Compound & Space group & Case & Functional & Result & experimental value \\
\hline
LiEu2CuSb2 & P-6m2 & - & r²SCAN & maximum local magnetic moment 6.89 μB; spontaneous magnetization 1.07 T; absolute spin polarisation at the Fermi level 100 %; energy gain of the FM state over the most stable alternative spin configuration 5 meV per magnetic atom & - \\
BaCeN$_2$ & P6$_3$/mmc & - & HSE06 & calculated band gap 1.5 eV & - \\
FeRhIr & Amm2 & - & r²SCAN & enthalpy of formation -0.1 eV/atom & - \\
Nb$_3$Mn$_3$C & Fd-3m & - & a learned potential, on a structure that the potential relaxed and DFT didn't & MLIP-relaxed volume (no DFT relaxation) 13.52 Å^3/atom; MLIP formation energy (MLIP-relaxed structure, no DFT relaxation) -0.303 eV/atom; ΔE$_{MLIP}$ vs. competing phases (MLIP-relaxed, not DFT-relaxed) 6 meV atom⁻¹ & - \\
YBO$_3$ & R32 & - & TASK & calculated band gap 7.0 eV & - \\
CaPt2Ge & P63/mmc & - & r2SCAN+rVV10 & magnetization M 0.0 Bohr magnetons per atom & - \\
Mn$_2$FeO$_3$ & C2/c & start: HSE06 & DFT (HSE06) & HSE06 generalized Kohn–Sham gap underlying the G₀W₀ calculation 2.39 eV & - \\
ordered ZrTa$_{0.5}$Nb$_{0.5}$ & Cmmm & - & r²SCAN & density 9.41 g/cm^3; E$_{compound}$ − E$_{competing}$ phases 170 meV atom⁻¹; cohesive energy per atom 6.27 eV/atom; N(E$_F$) 1.64 per eV per atom & - \\
Sb2O3 & Fd-3m & - & HSE06 & calculated band gap 4.3 eV & band gap = 4.2 eV (senarmontite) \\
Mn$_2$SiO$_4$ & Pc & - & r²SCAN & density 3.59 g/cm^3; cohesive energy per atom 5.59 eV/atom & Mn2SiO4 (olivine, Pnma): density = 4.127 g/cm³ (from X-ray cell) \\
InSiS$_3$ & Fdd2 & no spin & r²SCAN & enthalpy of formation -0.6 eV/atom & - \\
KGaSn$_2$S$_6$ & P1 & - & HSE06 & calculated band gap 3.0 eV & - \\
WMoO6 & P2/c & - & HSE06 & calculated band gap 2.6 eV & - \\
BaHgGeSe4 & Ama2 & - & r2SCAN+rVV10 & average volume per atom 30 Å^3/atom & volume = 29.65 Å³/atom (153 K, diffraction) \\
Na$_3$NiCoMnO$_6$ & Cm & - & r2SCAN+U & calculated band gap 0.6 eV & - \\
zinc-blende BeTe & - & - & AFQMC on cohesion (with the RPA's size correction) & AFQMC atomization energy per atom 3.50 eV/atom; correlation fraction of the cohesive energy (E$_{coh}$^corr/E$_{coh}$) 34 % & cohesive energy = 661 kJ/mol (heats of formation) \\
HBr phase III & - & - & r2SCAN+rVV10 & density 3.13 g/cm^3; E$_{compound}$ − E$_{competing}$ phases -179 meV atom⁻¹; cohesive energy per atom 2.17 eV/atom & HBr (cubic, Fm-3m): density = 2.78 g/cm³ (100 K) \\
ZnFe$_2$O$_4$ & R3m & - & PBE & magnetization M 0.0 Bohr magnetons per atom & - \\
MnZnSb & P2$_1$/m & - & r²SCAN & maximum local magnetic moment 3.66 μB; absolute spin polarisation at the Fermi level 0.0 % & - \\
CsV(CO$_3$)$_2$ & R-3 & - & r²SCAN & density 3.58 g/cm^3; cohesive energy per atom 5.67 eV/atom & - \\
Ba$_2$MgP$_2$ & Cmc2$_1$ & - & HSE06 & calculated minimum direct band gap 1.81 eV; density 3.94 g/cm^3; E$_{compound}$ − E$_{competing}$ phases -31 meV atom⁻¹ & - \\
Na$_3$Fe$_2$SbO$_6$ & C2/m & - & PBE & density 4.72 g/cm^3; E$_{compound}$ − E$_{competing}$ phases 75 meV atom⁻¹; cohesive energy per atom 4.25 eV/atom; N(E$_F$) 0.27 per eV per atom & - \\
K$_3$CuFe$_2$O$_5$ & P1 & - & r2SCAN+rVV10 & density 3.45 g/cm^3; E$_{compound}$ − E$_{competing}$ phases 67 meV atom⁻¹; cohesive energy per atom 4.38 eV/atom & - \\
U$_3$SnO & Pm-3m & - & PBE & enthalpy of formation -0.8 eV/atom & - \\